Computed values

Mn2SbVO6 [P21/c]
functional: r2SCAN meta-GGA
remark: not the ground state
V/N: 10.8 Å3/atom

Nb6TeS [Pm-3]
functional: GGA-PBEsol
V/N: 16.7 Å3/atom

La4Te2SeS [P2/m]
functional: r2SCAN meta-GGA
V/N: 30.5 Å3/atom

AsPSe3 [C2/m]
functional: PET-OMat-S+D3(BJ) (machine-learned potential)
V/N: 22.3 Å3/atom

NiAg2CuIr3 [Cm]
functional: MACE-MPA-0 (machine-learned potential)
V/N: 14.4 Å3/atom

CsNiC2N2Br [I4/mmm]
functional: r2SCAN meta-GGA
V/N: 20.9 Å3/atom

PdPb2 [I4/mcm]
functional: MACE-MPA-0 (machine-learned potential)
V/N: 24.3 Å3/atom
observed: volume = 22.95 Å³/atom (diffraction)

Y4CuZn2Ga [R-3m]
functional: GGA-PBEsol
V/N: 21.4 Å3/atom

ZrGeO4 [I41/amd]
functional: HSE06 hybrid DFT
V/N: 11.7 Å3/atom
observed: ZrGeO4 (I41/a): volume = 10.41 Å³/atom (diffraction)

Zr2AgAuZn4 [Amm2]
functional: GGA-PBEsol
V/N: 16.6 Å3/atom

Ge4Si3C [Cm]
functional: r2SCAN meta-GGA
V/N: 19.0 Å3/atom

Si2Te2I [P-1]
functional: r²SCAN+D3(BJ)
V/N: 35.6 Å3/atom